With MACE-MPA-0 (machine-learned potential), we obtain for Zr$_{3}$Ge$_{3}$N$_{8}$ [R3] a wavenumber of the lowest-lying optical phonon at the Brillouin zone centre (negative if imaginary) of 87.27 1/cm.
With LDA, we obtain for NbC [F-43m] an elastic modulus C$_{44}$ of 69.50 GPa.
With r²SCAN, we obtain for Ga4NPAs2 [R3m] a volume of 19.2 Å³/atom.
With LDA, we obtain for Nb$_{2}$PdS$_{6}$ [C2/m] a formation energy of -1.10 eV per atom.
Calculations on CdMgGe [I$\bar{4}$m2] with GGA-PBEsol yield a formation energy of 0.14 eV per atom.
Calculations on ZrHf [P$\bar{6}$m2] ((0001) plane strained biaxially by -1.5%) with PET-OMAD-S (machine-learned potential) yield a wavenumber of the lowest-lying optical phonon at the Brillouin zone centre (negative if imaginary) of 72.89 1/cm.
With GGA-PBEsol, we obtain for SrCuGaP2 [I-4m2] a calculated bandgap energy of 0.00 eV.
Calculations on In$_{2}$Sc$_{3}$N$_{5}$ [R$\bar{3}$m] with PET-OMat-S+D3(BJ) (machine-learned potential) yield a wavenumber of the lowest-lying optical phonon at the Brillouin zone centre (negative if imaginary) of 84.95 1/cm.
Calculations on wurtzite BP [P63mc] with GGA-PBEsol (remark: without LO-TO splitting) yield a highest Γ-point phonon frequency of 807 1/cm. Measurements on BP (zinc blende, F-43m) find a highest zone-centre phonon of 794 cm⁻¹ (300 K, Raman scattering).
With PBEsol+U, we obtain for ZnCoTe$_{2}$ [P$\bar{4}$m2] ((001) plane strained biaxially by -1.5%) a net magnetic moment μ of 0.00 μ_B/atom.
With EAM (force field), we obtain for Pd$_{3}$PtCo$_{3}$W [P$\bar{4}$m2] a wavenumber of the lowest-lying optical phonon at the Brillouin zone centre (negative if imaginary) of 93.05 1/cm.
Calculations on InAuYMg [F$\bar{4}$3m] with GGA-PBE yield a formation energy of -0.57 eV per atom.